Simulation summary

We ran r²SCAN+rVV10 on molybdenum ditelluride (MoTe<sub>2</sub>) in R-3m, #166 and found that its volume is 26.0 Å³ per atom. In the lab, MoTe2 (P63/mmc) shows a volume of 24.96 Å³/atom (diffraction).
We ran DFT-r2SCAN on LiB<sub>2</sub>C<sub>2</sub> in Pnnm, #58 and found that its volume is 9.0 Å³ per atom.